compound	symmetry	system	theory	remark	V/N [Å3/atom]	measured
GeSe	Cmcm	-	rev-vdW-DF2	-	23.0	GeSe (Pnma): volume = 22.57 Å³/atom (diffraction)
NaAuRe2O8	I-4	at a pressure of 4.5 GPa	DFT (PBEsol)	-	12.6	-
MnGa4	Im-3m	-	DFT (PBE)	-	17.9	-
ordered Sn0.75Si0.25O2	Cmmm	-	DFT (PBE)	-	11.4	-
Ga7P5As2	R3m	+3% (10-10) biaxial strain	SevenNet-0 (machine-learned potential)	-	22.3	-
Sr2MnCoO6	P4/mmm	-0.5% (110) biaxial strain	DFT (PBE)	-	11.2	-
ordered PbHf0.5Ti0.5O3	P4/mmm	-	DFT (PBEsol)	-	13.0	-
Cs2PdI2F4	C2/m	-	DFT (PBE)	doubtful: the cell may not be fully relaxed	32.0	-